DFT results

## ordered Ga0.5Al0.5As [Pmn2_1]
DFT-LDA results
volume per atom: 22.3 A^3/atom

## ordered In0.8Ga0.2As [I-4], using the In4GaP5 cell parameters
r²SCAN+SOC results
calculated electronic band gap: 0.73 eV
lab value: In0.8Ga0.2As (alloy, F-43m): band gap 0.51 eV (film, 300 K, direct, epitaxial single crystal on (100) GaAs, n = 1e17 to 1e18 cm-3, electroreflectance)

## RbLiZnO2 (rubidium lithium zinc oxide) [I-4m2]
DFT (PBEsol) results
volume per atom: 13.8 A^3/atom

## intermetallic WSn2 [I4/mcm]
DFT (r2SCAN) results
ρ(300 K): 21.0 uOhm cm

## Hf5Zn [P-62m]
DFT (PBEsol) results
volume per atom: 20.3 A^3/atom

## WNbCSn [P-3m1]
DFT (PBEsol) results
calculated electronic band gap: 0.00 eV

## MnZn3Te4 (manganese zinc telluride) [P-42m], +1.6% biaxial strain in (110), no Poisson relaxation
DFT (r2SCAN) results
net spin moment: 0.00 Bohr magnetons per atom

## SnCoGe (tin cobalt germanide) [F-43m]
DFT (r2SCAN) results
EPC constant λ: 0.498
electron mean free path (EMFP) at room temperature: 5.767 nm

## BeZnSeTe [R3m], +3% uniaxial strain along [1-100]
PBEsol+D3 results
calculated min. direct gap: 1.160 eV

## SrSeO4 [I41/a], -1.5% biaxial strain in the (001) plane
DFT (r2SCAN) results
volume per atom: 13.7 A^3/atom
lab value: unstrained SrSeO4 (P21/c): volume 14.52 Å³/atom (diffraction)

## PtCoO2 [R-3m], at 10 GPa
DFT (PBEsol) results
density of states within about 0.2 eV of the Fermi energy: 0.156 states/eV per atom
mean Fermi speed: 6.639 10⁵ m/s

## Mg3ZnO4 [P4/nmm], -2.25% biaxial strain in the (001) plane, other dimensions held
DFT (r2SCAN) results
strain-induced change in total energy: 13.77 meV per atom
mean in-plane stress (negative in compression): -10.79 GPa

## ordered AlTe0.25Se0.5S0.25 [Pm]
MACE-MPA-0+D3(BJ) (machine-learned potential) results
bulk modulus: 24 GPa

## Na2PdH6 (sodium palladium hydride) [Fm-3m]
DFT-LDA results
lowest zone-centre optic mode frequency (negative when imaginary): 152.2 cm⁻¹
direction-averaged optical dielectric constant: 3.886
static refractive index n(0) averaged over directions: 1.971
refractive index difference n_e − n_o: 0.000

## Ta2NbSi2 (tantalum niobium silicide) [P4/mbm]
PET-OMAD-S (machine-learned potential) results
VRH shear modulus G: 107.9 GPa
aggregate Young's modulus Y (VRH): 272.9 GPa
second-order elastic constant C11: 338.0 GPa
second-order elastic constant C12: 124.7 GPa
second-order elastic constant C13: 132.4 GPa
second-order elastic constant C33: 285.1 GPa

## Sb2Se2Te [R-3m], shear strain of +3% between the [11-20] and [0001] directions
r²SCAN+D3(BJ) results
strain-induced change in total energy: 1.746 meV per atom
shearing stress (τ): 0.638 GPa

## CdSbS2Br [C2/m]
DFT (PBEsol) results
lowest zone-centre optic mode frequency (negative when imaginary): 35.30 cm⁻¹
direction-averaged optical dielectric constant: 9.130
static refractive index n(0) averaged over directions: 3.022

## intermetallic Mg2Sc3Cu [P4/mmm]
MS-PBEl results
density of states within about 0.2 eV of the Fermi energy: 0.809 states/eV per atom

## intermetallic WTi2Pt [P4/mmm]
EAM (force field) results
remark: without LO-TO splitting
highest optical phonon frequency at Γ: 271 cm⁻¹

## ordered InP0.125As0.875 [R3m]
PBE0 results
calculated min. direct gap: 0.933 eV

## MgTlSb (magnesium thallium antimonide) [P4/nmm]
DFT-LDA results
calculated min. direct gap: 0.896 eV

## intermetallic TiCuCoAl [F-43m], using the TiIrCoAl cell parameters
DFT (PBEsol) results
lowest zone-centre optic mode frequency (negative when imaginary): 102.4 cm⁻¹

## Ga4NP2As [Cm], +2.4% biaxial strain in (001), no Poisson relaxation
GFN1-xTB (tight binding) results
lowest zone-centre optic mode frequency (negative when imaginary): 65.72 cm⁻¹

## intermetallic RhSn2 [I4/mcm]
DFT (r2SCAN) results
remark: doubtful
density of states within about 0.4 eV of the Fermi energy: 0.381 states/eV per atom

## intermetallic La3In2Al [P-3m1]
MACE-MPA-0 (machine-learned potential) results
lowest zone-centre optic mode frequency (negative when imaginary): 54.27 cm⁻¹

## D03 Mg3Y
DFT (r2SCAN) results
remark: without LO-TO splitting
highest optical phonon frequency at Γ: 251 cm⁻¹

## intermetallic Hf2Mn3Ir [R-3m]
SevenNet-0 (machine-learned potential) results
remark: not the ground state; doubtful: it relaxed to a cell whose proportions differ from the given one's by over 8%; without LO-TO splitting
highest optical phonon frequency at Γ: 308 cm⁻¹

## Ag2ZnSiO4 [Pc], -1% [001] uniaxial strain
hybrid DFT (HSE06) results
lowest zone-centre optic mode frequency (negative when imaginary): 46.15 cm⁻¹

## intermetallic Zr4NiCu [Cmmm], using the Zr4PdCu cell parameters
DFT (PBEsol) results
density of states within about 0.2 eV of the Fermi energy: 0.807 states/eV per atom

## ZrPt3S4Se4 [P3m1]
HSE06+D3(BJ) results
directionally averaged hole effective mass (harmonic mean): 0.538 mₑ

## GdCuOSe [P4/nmm], +0.75% uniaxial strain along [100]
PBEsol+SOC results
maximum local spin moment: 6.720 μB
maximum absolute m_orb over all atomic sites: 0.027 μB

## GaAl2N3 (gallium aluminum nitride) [I4/mmm], at p = 5 GPa
DFT (r2SCAN) results
volume per atom: 8.5 A^3/atom